r2SCAN run on BeCdHgSe₃ (No. 156) finished: atomic volume = 25.1 Å³ per atom
rev-vdW-DF2 run on MnPtSe₄ (No. 12) finished: atomic volume = 20.5 Å³ per atom
HSE06 run on HfVMo₂N₂ (No. 38) finished: atomic volume = 12.4 Å³ per atom
MACE-MPA-0 (machine-learned potential) run on TiPd₂ (No. 139) finished: atomic volume = 15.7 Å³ per atom
r²SCAN+rVV10 run on Pt₂Ni₃Sn₄ (No. 156) finished: atomic volume = 17.2 Å³ per atom
PET-OMat-S (machine-learned potential) run on Nb₂Co₇ (No. 12), under 10 GPa finished: atomic volume = 11.5 Å³ per atom
r2SCAN run on LiCoN (No. 31) finished: atomic volume = 9.3 Å³ per atom
MACE-MPA-0 (machine-learned potential) run on Nb₂VW₃ (No. 123) finished: atomic volume = 16.3 Å³ per atom
HSE06 run on Ti₄SnSiC₂ (No. 187), +1% [11-20] uniaxial strain finished: atomic volume = 13.7 Å³ per atom
PBE+U run on RbCoF₃ (No. 164) finished: atomic volume = 15.3 Å³ per atom
revTPSS run on 1T-PdSe₂ (No. 164) finished: atomic volume = 19.8 Å³ per atom; vs expt.: PdSe2 (Pbca): volume 21.20 Å³/atom (diffraction)
OFR2 run on P-Ti₃AlC finished: atomic volume = 14.3 Å³ per atom
MACE-MPA-0 (machine-learned potential) run on PbSnO₃ (No. 148) (remark: doubtful: it relaxed to a cell whose proportions differ from the given one's by over 8%) finished: atomic volume = 19.4 Å³ per atom; vs expt.: PbSnO3 (Fd-3m): volume 15.39 Å³/atom (diffraction)
LDA run on C₂H₂N₆O₄ (No. 14) finished: atomic volume = 9.9 Å³ per atom; vs expt.: volume 11.47 Å³/atom (293 K, diffraction)
PBEsol run on hexagonal diamond Si (P63/mmc) finished: atomic volume = 20.1 Å³ per atom; vs expt.: Si (Fd-3m): volume 20.02 Å³/atom (300 K, diffraction)
PET-OMat-S (machine-learned potential) run on Ta₂W₄C₃N₃ (No. 156) finished: atomic volume = 10.7 Å³ per atom